Calculated properties

When Al4InPSb4 (I-4, No. 82) is calculated with PET-OMAD-S (machine-learned potential), the V/N is 28 Å^3/atom.
We ran DFT (r2SCAN) on CaAg intermetallic (Pm-3m, No. 221) and found that its V/N is 25 Å^3/atom. In experiments on CaAg (Cmcm), the volume is 27.22 Å³/atom (diffraction).